Computed values

CuCd2AlTe4 (I-4, no. 82), temperature: 300; r2SCAN+rVV10; c-axis lattice thermal conductivity at 300 K from the Boltzmann transport equation with r2SCAN: 4.27 W m⁻¹ K⁻¹
Ge2TeSe (R3m, no. 160), temperature: 300; r2SCAN+rVV10; c-axis lattice thermal conductivity at 300 K from the Boltzmann transport equation with r2SCAN: 1.37 W m⁻¹ K⁻¹ [experimental value: Ge2TeSe (alloy, R3m): thermal conductivity = 1 W/(m K) (300 K, less the electrons' part)]
MgCdSe2 (P-4m2), temperature: 300, grain: 20; r2SCAN+rVV10; c-axis lattice thermal conductivity at 300 K from the Boltzmann transport equation with r2SCAN: 5.99 W m⁻¹ K⁻¹
BiScTe3 (R3m); r2SCAN+rVV10; c-axis lattice thermal conductivity at 300 K from the Boltzmann transport equation with r2SCAN: 0.97 W m⁻¹ K⁻¹; phonon mean free path at 50% cumulative lattice thermal conductivity at 300 K (BTE, r2SCAN): 35.3 nm; proportion of heat-carrying phonon scattering due to four-phonon interactions in an r2SCAN BTE calculation at 300 K: 7.6 %
LaNiI (P-3m1), temperature: 300; r2SCAN+rVV10; c-axis lattice thermal conductivity at 300 K from the Boltzmann transport equation with r2SCAN: 0.62 W m⁻¹ K⁻¹
BaMgTe2 (Pnma, no. 62), temperature: 300; r2SCAN+rVV10; c-axis lattice thermal conductivity at 300 K from the Boltzmann transport equation with r2SCAN: 1.22 W m⁻¹ K⁻¹
GeTe2 (P21/c, no. 14), temperature: 300; r2SCAN+rVV10; c-axis lattice thermal conductivity at 300 K from the Boltzmann transport equation with r2SCAN: 0.87 W m⁻¹ K⁻¹
RhSnS (P21/c, no. 14), temperature: 300, grain: 50; r2SCAN+rVV10; c-axis lattice thermal conductivity at 300 K from the Boltzmann transport equation with r2SCAN: 15.98 W m⁻¹ K⁻¹
Ca2LaAgF8 (P4/mmm, no. 123), temperature: 300; r²SCAN; c-axis lattice thermal conductivity at 300 K from the Boltzmann transport equation with r2SCAN: 2.80 W m⁻¹ K⁻¹
Sc2GeTe4 (C2/m, no. 12), temperature: 300; r²SCAN; c-axis lattice thermal conductivity at 300 K from the Boltzmann transport equation with r2SCAN: 0.91 W m⁻¹ K⁻¹
Ca3SnSe4 (R-3m), temperature: 300; r²SCAN; c-axis lattice thermal conductivity at 300 K from the Boltzmann transport equation with r2SCAN: 1.38 W m⁻¹ K⁻¹
Mg2CdSe3 (Cmc21), temperature: 300; r2SCAN+rVV10; c-axis lattice thermal conductivity at 300 K from the Boltzmann transport equation with r2SCAN: 6.24 W m⁻¹ K⁻¹
SrGeSe2 (P21/c, no. 14), temperature: 300; r2SCAN+rVV10; c-axis lattice thermal conductivity at 300 K from the Boltzmann transport equation with r2SCAN: 3.01 W m⁻¹ K⁻¹
MgBe2Te3 (Cmc21, no. 36), temperature: 300; r2SCAN+rVV10; c-axis lattice thermal conductivity at 300 K from the Boltzmann transport equation with r2SCAN: 17.89 W m⁻¹ K⁻¹
MgTeO4 (P21/c, no. 14), temperature: 300; r2SCAN+rVV10; c-axis lattice thermal conductivity at 300 K from the Boltzmann transport equation with r2SCAN: 26.15 W m⁻¹ K⁻¹
Ba2ZnWO6 (Fm-3m, no. 225), temperature: 300; r²SCAN; c-axis lattice thermal conductivity at 300 K from the Boltzmann transport equation with r2SCAN: 4.70 W m⁻¹ K⁻¹
Sr5Ag2O8 (Immm, no. 71), temperature: 300; r²SCAN; c-axis lattice thermal conductivity at 300 K from the Boltzmann transport equation with r2SCAN: 1.82 W m⁻¹ K⁻¹
HfSnO4 (P2/c, no. 13), temperature: 300; r²SCAN; c-axis lattice thermal conductivity at 300 K from the Boltzmann transport equation with r2SCAN: 17.91 W m⁻¹ K⁻¹
Mg3MoO6 (R-3, no. 148), temperature: 300; r²SCAN; c-axis lattice thermal conductivity at 300 K from the Boltzmann transport equation with r2SCAN: 3.06 W m⁻¹ K⁻¹
Hg3BeTe4 (I-42m, no. 121), temperature: 300; r²SCAN; c-axis lattice thermal conductivity at 300 K from the Boltzmann transport equation with r2SCAN: 0.77 W m⁻¹ K⁻¹
MgCd3S4 (I-42m, no. 121), temperature: 300; r2SCAN+rVV10; c-axis lattice thermal conductivity at 300 K from the Boltzmann transport equation with r2SCAN: 6.74 W m⁻¹ K⁻¹
Cd4TeSeS2 (I-4, no. 82), temperature: 300; r2SCAN+rVV10; c-axis lattice thermal conductivity at 300 K from the Boltzmann transport equation with r2SCAN: 3.97 W m⁻¹ K⁻¹
Sc3InS6 (C2/c), temperature: 300; r2SCAN+rVV10; c-axis lattice thermal conductivity at 300 K from the Boltzmann transport equation with r2SCAN: 2.75 W m⁻¹ K⁻¹
MgZnO2 (Pna21, no. 33), temperature: 300; r²SCAN; c-axis lattice thermal conductivity at 300 K from the Boltzmann transport equation with r2SCAN: 26.91 W m⁻¹ K⁻¹